TiNbZn2 (space group P4/mmm) by r2SCAN+D3(BJ) => formation energy from the elements -0.21 eV atom⁻¹
BaBi2O6 (space group P-31m) by r2SCAN => density 6.853 g/cm^3, average nearest-neighbor distance ⟨d_NN⟩ 2.188 Å, unit-cell edge length a 5.619 Å, unit-cell parameter c 5.771 Å, average distance from Bi to its 6 nearest neighbors 2.121 Å; vs experiment: a = 5.576, c = 5.789 Å (powder XRD)
Sc2TeSeH2 (space group P-6m2, #187) by PBEsol => formation energy from the elements -1.18 eV atom⁻¹
Cd2PAt (space group I-42d) by r2SCAN => lowest Γ-point phonon frequency excluding acoustic modes (imaginary reported as negative) 27.89 cm-1
BaPdSi2 (space group R-3m) by SOGGA11 => basal-plane ρλ 15.81 10⁻¹⁶ Ω m², ρ_0 × λ (∥ c) 41.97 10⁻¹⁶ Ω m²
ZnHg3S2Se2 (space group Cmm2, #35) by B1WC => calculated E_gap 0.61 eV
MgCuP (space group F-43m) by LDA => calculated min. direct gap 0.906 eV
Zn4CuIrSi2 (space group P-6m2, #187) by PET-OMAD-S (machine-learned potential) => bulk modulus B 128 GPa
Ni3ZrSi2 (space group P6/mmm, #191) by BEEF-vdW => lowest Γ-point phonon frequency excluding acoustic modes (imaginary reported as negative) 73.20 cm-1
HP1-silicon disulfide by rMGGAC => calculated min. direct gap 4.269 eV
Zr3Mg5 (space group I4/mmm, #139) by vdW-DF2 => average volume per atom 22.7 Å³/atom
Zn3WN4 (space group I-42m) by B3PW91 => calculated min. direct gap 3.834 eV
AlNi2AgO4 (space group I-42m, #121), +2.4% equibiaxial strain in (110) by HSE03 => highest spin moment of any atom 1.736 Bohr magnetons, strain energy per atom -118.6 meV per atom, avg. in-plane stress (+ = tension) 0.245 GPa
InGa4P2As3 (space group R3m), -2.4% biaxial strain in the (0001) plane by MACE-MPA-0 (machine-learned potential) => lowest Γ-point phonon frequency excluding acoustic modes (imaginary reported as negative) 39.20 cm-1
IrRuGe2 (space group Pmc2_1, #26) by PBEsol+DMFT => calculated E_gap 0.00 eV
ordered HfS1.5Se0.5 (space group Pm, #6), -1.5% equibiaxial strain in (100) by LDA => average volume per atom 20.8 Å³/atom
Hg2CuTi-type GaCoTi2 by r2SCAN (remark: doubtful) => DOS within ~0.2 eV of E_F 0.633 states/eV per atom, average electron speed at the Fermi level 1.785 10⁵ m/s, spin polarization ratio near the Fermi energy 96.52 %, highest spin moment of any atom 1.359 Bohr magnetons
ordered Al0.25Ga0.75P (space group P3m1, #156), +5.4% shear deformation between [0001] and [1-100] by PET-MAD-S 1.6+D3(BJ) (machine-learned potential) (remark: without LO-TO splitting) => highest optical phonon frequency at Γ 459 cm-1
TeBr3 (space group Cm) by PET-MAD-S 1.6+D3(BJ) (machine-learned potential) => average volume per atom 33.7 Å³/atom
Sn2SiS2Se4 (space group P3m1, #156), under an applied pressure of 2 GPa by HSE06+D3 => calculated min. direct gap 1.447 eV
Cd2Mg2Ca (space group I4/mmm, #139), at the lattice parameters of CaMg2Zn2 by r2SCAN => lowest Γ-point phonon frequency excluding acoustic modes (imaginary reported as negative) 78.42 cm-1
MgLiNaS2 (space group P3m1, #156) by DD-RSH-CAM => calculated min. direct gap 4.843 eV
PbMgC4N4S4 (space group I-4, #82), at the lattice parameters of MgHgC4N4S4 by r2SCAN (remark: without LO-TO splitting) => highest optical phonon frequency at Γ 2196 cm-1
BiSn4In4Sb3 (space group P-43m, #215) by r2SCAN => formation energy from the elements 0.19 eV atom⁻¹